Q: What does HSE06 give for orthorhombic VWAsP (010) (Pmn21, orthorhombic) (11.4 Å slab) (remark: doubtful: it includes the strain energy of another functional's geometry)?
A: The surface energy is 2.20 J/m2.

Q: What does PET-OMat-S (machine-learned potential) give for tetragonal Fe5Ir (P4/mmm, tetragonal)?
A: The E_form is -0.02 eV per atom.

Q: What does HSE06 give for the Y_La defect in rhombohedral LaCu3S3 (R-3, rhombohedral) (1 of 4 replaced)?
A: The length of lattice vector a is 6.812 angstrom, the lattice constant c is 19.71 angstrom, the doped-site bond distance d_avg, averaged over the 6 nearest neighbours is 2.775 angstrom and the volumetric strain based on volume per atom is -1.704 %.

Task: estimate the r2SCAN+D3(BJ) result for monoclinic Ni4TeSSe6 (Cm, monoclinic).
Answer: mean atomic volume 18.1 Å³/atom

Task: estimate the HISS+SOC result for the (010) surface of SrGaBi (Pnma) (9.7 Å film).
Answer: CBM depth below vacuum 3.61 eV

Q: What does SevenNet-l3i5 (machine-learned potential) give for monoclinic HfZr2N (C2/m, monoclinic)?
A: The mean atomic volume is 18.1 Å³/atom.

Task: estimate the SevenNet-0 (machine-learned potential) result for the Se_S (q = 0) defect in monoclinic Hf3TaS2Se6 (P2/m, monoclinic) (36 atoms per supercell, pure elements as reference) (remark: doubtful: it includes the strain energy of another functional's geometry).
Answer: defect formation enthalpy ΔH_f 0.37 eV

Q: What does MS1 give for monoclinic La2AuP2O (110) (C2/m, monoclinic) (11.9 Å slab) (remark: doubtful: it includes the strain energy of another functional's geometry)?
A: The surface energy is 1.05 J/m2.

Task: estimate the OFR2 result for monoclinic ZnCd2Hg2Se2Te3 (Cm, monoclinic) (remark: doubtful: it includes the strain energy of another functional's geometry).
Answer: E_form -0.39 eV per atom

Task: estimate the r2SCAN+SOC result for tetragonal LaYBi (001) (I4/mmm, tetragonal) (8.9 Å slab).
Answer: mean density of states in a window of roughly ±0.2 eV centred on E_F 0.934 states/eV per atom

Task: estimate the PET-OMat-S+D3(BJ) (machine-learned potential) result for Al3Ga3N5P (P1).
Answer: bulk elastic modulus 156 GPa

Q: What does r2SCAN give for the P_C defect in diamond (C) (1 of 32 replaced) (remark: doubtful)?
A: The substitutional energy is 6.24 eV.

Q: What does MN15 give for a neutral O vacancy (site 8 of 8) in Na2Te3Mo3O16 (C2) (24-atom cell)?
A: The calculated largest E_g near the Fermi energy is 3.875 eV and the calculated energy gap between occupied and unoccupied states is 3.875 eV.
In experiments on undoped Na2Te3Mo3O16 (C2), the band gap is 2.95 eV.

Q: What does HSE03 give for the Mn_V defect in monoclinic TiVCl6 (C2/m, monoclinic) (1 of 4 replaced)?
A: The calculated largest E_g near the Fermi energy is 1.082 eV, the calculated energy gap between occupied and unoccupied states is 1.082 eV, the M_tot per cell is 2 Bohr magnetons and the maximum spin magnetic moment on a single atom is 4.539 Bohr magnetons.

Q: What does HSE12s give for tetragonal Y4HfN5 (110) (I4/m, tetragonal) (16.0 Å slab)?
A: The work function Φ is 1.99 eV.

Task: estimate the mBEEF result for a sheet of rhombohedral TaSe2H (R3m, rhombohedral) (1L).
Answer: calculated minimum direct energy gap 2.902 eV

Task: estimate the r2SCAN result for the Nb_Ta defect (site 2 of 3) in monoclinic Li2Ta3N5 (C2/m, monoclinic) (doped with 8.33% niobium).
Answer: mean density of states in a window of roughly ±0.4 eV centred on E_F 0.141 states/eV per atom

Q: What does optPBE-vdW give for a (100) film of MgLa2P2 (about 12 Å thick, orientation given in the ordered crystal's axes, with yttrium in place of the outermost lanthanum)?
A: The mean density of states in a window of roughly ±0.2 eV centred on E_F is 0.540 states/eV per atom.

Q: What does r2SCAN+D3(BJ)-ATM give for tetragonal BaGa2Ge2 (I4/mmm, tetragonal)?
A: The E_form is -0.40 eV per atom.

Task: estimate the HSEsol result for tetragonal Na4SnSe4 (001) (P-421c, tetragonal) (10.9 Å slab).
Answer: IP 6.30 eV

Task: estimate the r2SCAN+SOC result for rhombohedral NaCrSe2 (11-20) (R3m, rhombohedral) (3.7 Å slab).
Answer: magnetic moment per atom 0.75 μ_B/atom

Task: estimate the HSE06 result for the Si_Sb defect (site 3 of 7) in monoclinic In2Ga5Sb7 (Cm, monoclinic) (1 of 21 replaced) (remark: doubtful).
Answer: substitutional energy 1.10 eV

Q: What does PBEsol give for the Ag_Mg defect in rhombohedral SrCa2MgAu4 (R-3m, rhombohedral) (1 of 4 replaced)?
A: The mean density of states in a window of roughly ±0.4 eV centred on E_F is 0.507 states/eV per atom.

Q: What does r2SCAN give for a neutral Ni vacancy (site 2 of 3) in Fe4PtNi3 (Pmma) (32-atom cell)?
A: The mean density of states in a window of roughly ±0.4 eV centred on E_F is 0.694 states/eV per atom, the spin polarization ratio near the Fermi energy is -60.97 %, the M_tot per cell is 56.01 Bohr magnetons and the maximum spin magnetic moment on a single atom is 3.101 Bohr magnetons.

Task: estimate the r2SCAN+D3(BJ) result for monoclinic InSb5Te9 (Cm, monoclinic).
Answer: E_form -0.17 eV per atom

Q: What does PBEsol give for trigonal IrNi2Sb6 (P-31m, trigonal)?
A: The elastic stiffness coefficient c33 is 146.2 GPa, the elastic stiffness coefficient c44 is 87.58 GPa, the isotropic Poisson ratio (VRH) is 0.243, the polycrystalline longitudinal elastic wave velocity v_l is 4.720 km/s, the v_t (polycrystal) is 2.752 km/s and the Θ_D (elastic) is 328.4 K.

Q: What does PBEsol+SOC give for rhombohedral Co3Ni2 (11-20) (R-3m, rhombohedral) (3.7 Å slab)?
A: The surface energy is 2.80 J/m2.

Q: What does MEAM (force field) give for tetragonal VPt4 (101) (I4/m, tetragonal) (9.8 Å slab)?
A: The surface energy is 2.79 J/m2.

Q: What does LDA give for orthorhombic HfSnS3Se (110) (Imm2, orthorhombic) (10.4 Å slab)?
A: The CBM depth below vacuum is 5.21 eV.

Q: What does PBEsol give for Mg7PTe8 (Fmm2) (close pair)?
A: The pairwise interaction energy ΔE_int (positive = repulsive) is -1.153 eV.

Task: estimate the LDA result for the H_i (q = 0) defect in TlSe-type KInS2 (I4/mcm, tetragonal) (32 atoms per supercell, pure elements as reference) (remark: doubtful: it includes the strain energy of another functional's geometry).
Answer: defect formation enthalpy ΔH_f 1.56 eV

Q: What does PBEsol give for the (001) surface of NbRuP (Pnma) (3.6 Å film)?
A: The work function Φ is 4.14 eV.